First-principles data

r2SCAN meta-GGA gives In₂CdTe₂ [P2₁/m] a V/N of 31.4 Å3/atom.
rVV10 predicts that MnRe₂O₈ [P3̄m1] (+1% biaxial strain in the (0001) plane) (remark: not the ground state) has a V/N of 16.1 Å3/atom.
GGA-PBEsol gives SnGe₃Pb₆ [I4̄m2] (-3% biaxial strain in the (001) plane) a V/N of 34.0 Å3/atom.
HISS gives Mg4Sc6HfZr [I4/mmm] (-1% biaxial strain in the (001) plane) a V/N of 23.6 Å3/atom.
HSE06 hybrid DFT gives CdHgZn8Se6Te4 [C2] a V/N of 26.5 Å3/atom.
HSE06 hybrid DFT gives Ag2CdSiSe2Te2 [Fmm2] (+1% biaxial strain in the (001) plane) a V/N of 28.9 Å3/atom.
GGA-PBEsol predicts that NiVO₄ [P2/c] (at 3 GPa) has a V/N of 9.0 Å3/atom.
GGA-PBEsol gives Hf3Cr2In3 [Immm] (spins ferromagnetic) a V/N of 18.7 Å3/atom.
N12 gives BaHg₄Sb₂ [C2/m] a V/N of 28.1 Å3/atom.
GGA-PBEsol gives Ba₄Co₂AuZn [P6̄m2] a V/N of 34.0 Å3/atom.
In the lab, K2TeCl6 (Fm-3m) shows a volume of 28.96 Å³/atom (diffraction). vdW-DF2 predicts that cubic K₂TeCl₆ has a V/N of 30.8 Å3/atom.
DFT-LDA predicts that SrAlB₂O₆ [R3̄] (at 8 GPa) has a V/N of 9.6 Å3/atom.